Br4 Cs1 Re1 (Pbca, No. 61) by r2SCAN+rVV10 → atomic volume 33.8 Å^3/atom; vs measured: volume 34.55 Å³/atom (diffraction)
Cs2 O5 Sb2 (P1, No. 1) by r2SCAN → atomic volume 22.8 Å^3/atom
Ga2 La1 Zn2 (P4/nmm, No. 129) by r2SCAN → atomic volume 19.5 Å^3/atom
Ca3 Sr2 (Ibam, No. 72) by r2SCAN → atomic volume 48.9 Å^3/atom
Ga4 Pt2 Sr3 (C2/m, No. 12) by r2SCAN → atomic volume 24.6 Å^3/atom
C<sub>18</sub>H<sub>15</sub>NO<sub>2</sub> (P-1, No. 2) by r2SCAN+rVV10 → atomic volume 9.0 Å^3/atom
anti-PbCl2-type rubidium sulfide by r2SCAN+rVV10 → atomic volume 34.1 Å^3/atom; vs measured: Rb2S (Fm-3m): volume 37.31 Å³/atom (diffraction)
Al3 Ti4 (P6/mmm, No. 191) by r2SCAN → atomic volume 16.2 Å^3/atom
Ag4 Cl7 Rb1 (Immm, No. 71) by r2SCAN+rVV10 → atomic volume 23.7 Å^3/atom
In1 Rb3 S6 Y2 (C2/m, No. 12) by r2SCAN+rVV10 → atomic volume 26.4 Å^3/atom
C15 HoAl<sub>2</sub> by r2SCAN → atomic volume 19.8 Å^3/atom
Am1 B2 Li4 O6 (P4<sub>2</sub>/mnm, No. 136) by r2SCAN → atomic volume 10.6 Å^3/atom
Br1 Cs6 F5 (C2/m, No. 12) by r2SCAN+rVV10 → atomic volume 29.5 Å^3/atom
Cu5 Zn6 (Immm, No. 71) by r2SCAN → atomic volume 13.0 Å^3/atom
TiTa2Mo3 (P4/mmm) by r2SCAN → atomic volume 16.4 Å^3/atom
Mn1 O5 S1 (C2/c, No. 15) by r2SCAN+U → atomic volume 11.1 Å^3/atom
Br6 Na1 Pu1 Sc1 (P-31c, No. 163) by r2SCAN+U → atomic volume 32.3 Å^3/atom
potassium borohydride (KBH<sub>4</sub>) (R-3m, No. 166) by r2SCAN → atomic volume 11.9 Å^3/atom; vs measured: KBH4 (P42/nmc): volume 12.01 Å³/atom (diffraction)
Y2NiSn (P21/m) by r2SCAN → atomic volume 24.1 Å^3/atom
TlHgCdCl5 (C2/c) by r2SCAN+rVV10 → atomic volume 28.0 Å^3/atom
Nb1 Sc2 Si2 (P4/mbm, No. 127) by r2SCAN → atomic volume 18.1 Å^3/atom
Ge2 Nb2 Ti1 (P4/mbm, No. 127) by r2SCAN → atomic volume 16.4 Å^3/atom
Ag2 As2 Cs3 Rb1 (Pm, No. 6) by r2SCAN+rVV10 → atomic volume 34.8 Å^3/atom
Ge1 Ni1 Rh1 (Pnma, No. 62) by r2SCAN → atomic volume 12.8 Å^3/atom
Ag4 In4 Mg5 (I4/m, No. 87) by r2SCAN → atomic volume 21.3 Å^3/atom
Ca3 Mg1 Pt8 (R3m, No. 160) by r2SCAN → atomic volume 18.3 Å^3/atom
N6 Ta3 Zr1 (P2<sub>1</sub>/m, No. 11) by r2SCAN → atomic volume 11.0 Å^3/atom
Ba3 Fe2 O9 Pt1 (P-3m1, No. 164) by r2SCAN+U → atomic volume 13.2 Å^3/atom
NaTl3Cu4Te2O12 (C2/m) by r2SCAN+U → atomic volume 14.0 Å^3/atom
Bi2 O1 Y2 (C2/m, No. 12) by r2SCAN+rVV10 → atomic volume 25.5 Å^3/atom
F6 K1 Mn1 Tl1 (P-31c, No. 163) by r2SCAN+U → atomic volume 17.6 Å^3/atom
Cr1 Ni5 Zn4 (P4/mmm, No. 123) by r2SCAN → atomic volume 11.6 Å^3/atom